According to PET-OMat-S (machine-learned potential), Cd5S2Se2Te [I-4m2] (uniaxially strained by -3% along [001]) has a lowest q = 0 optical phonon frequency ν_opt (minus sign if imaginary) of 31.65 cm⁻¹.

According to DFT-PBE, Al2LuScO6 [I-42m] has a mh* (harmonic average over directions) of 1.086 m0.

At the BLYP level, CoFeMn [I4mm] (remark: doubtful) shows a total magnetic moment per atom of 0.47 μB/atom.

According to GFN1-xTB (tight binding), TiSi3C4 [P3m1] has an elastic tensor component C13 of 100.3 GPa, an elastic tensor component C33 of 326.7 GPa and an elastic tensor component C44 of 60.34 GPa.

At the DFT-PBE level, Ru7Co [Cmmm] (on the lattice of Fe7Co) shows a total magnetic moment per atom of 0.13 μB/atom.

According to PBE0, hexagonal Ge2Sb2Te5 (under an applied pressure of 1.5 GPa) has a theoretical minimum vertical band gap of 0.911 eV. Experiment gives Ge2Sb2Te5 (hexagonal, P-3m1) at ambient pressure an optical gap of 0.5 eV.

At the revPBE level, galena (PbS) [Fm-3m] (uniaxially strained by +2.4% along [001]) shows a ΔE vs. the undeformed cell of 5.260 meV atom⁻¹ and a uniaxial stress (+ tensile, − compressive) of 2.349 GPa.

At the DFT-PBE level, Fe3Zr2Ge [P63/mmc] (uniaxially strained by +2% along [0001]) shows a total magnetic moment per atom of 0.69 μB/atom.

At the DFT-PBEsol level, a 2D sheet of FeScCl6 (strained +2% along both in-plane axes) shows a conduction band minimum below the vacuum level of 6.64 eV.

At the DFT-PBE level, CaMgNH [I41md] (+0.75% biaxial strain in the (100) plane) shows a c-axis length of 10.20 Å, a D_calc of 2.398 g/cm³, an average distance from each atom to its closest neighbor of 2.224 Å, a shortest center-to-vertex distance in the Ca coordination polyhedron of 2.315 Å, a largest Ca–ligand distance in the first coordination shell of 2.705 Å and a lattice strain perpendicular to the (100) planes of -0.334 %.

At the Tersoff (force field) level, wurtzite GaAs [P63mc] (-1.5% biaxial strain in the (0001) plane) (remark: without LO-TO splitting) shows a highest phonon wavenumber at q = 0 (without LO–TO splitting) of 358 cm⁻¹. Measurements on GaAs (P63mc) find a highest zone-centre phonon of 267 cm⁻¹ (nanostructure, Raman scattering at room temperature).

At the DFT-PBEsol level, CuPt-ordered In2PAs (uniaxially strained by -0.5% along [0001]) shows a lattice constant a of 4.235 Å, a c-axis length of 20.64 Å, a D_calc of 5.213 g/cm³, an average distance from each atom to its closest neighbor of 2.567 Å, a shortest center-to-vertex distance in the P coordination polyhedron of 2.543 Å and a largest P–ligand distance in the first coordination shell of 2.572 Å.

At the LDA+SOC level, SnGe [Pmm2] (uniaxially strained by -1% along [010]) (remark: doubtful) shows an electronic density of states near the Fermi level (within about 0.2 eV) of 0.110 states/eV per atom.

At the SevenNet-0 (machine-learned potential) level, orthorhombic perovskite TiBaO3 (+3% [010] uniaxial strain, lateral dimensions fixed) shows a ΔE vs. the undeformed cell of 6.479 meV atom⁻¹ and a uniaxial stress (+ tensile, − compressive) of 4.869 GPa.

At the PET-OMat-S (machine-learned potential) level, hexagonal close-packed Al shows a bulk modulus K of 76 GPa. Experimentally, Al (Fm-3m) has a bulk modulus of 75 GPa (adiabatic).

At the DFT (r2SCAN) level, PbAl2TiO6 [R32] (at 6 GPa) shows a lattice constant a of 5.180 Å, a c-axis length of 12.86 Å, a D_calc of 6.751 g/cm³, an average distance from each atom to its closest neighbor of 1.909 Å and an average Al-site bond length (6 nearest neighbors) of 1.909 Å.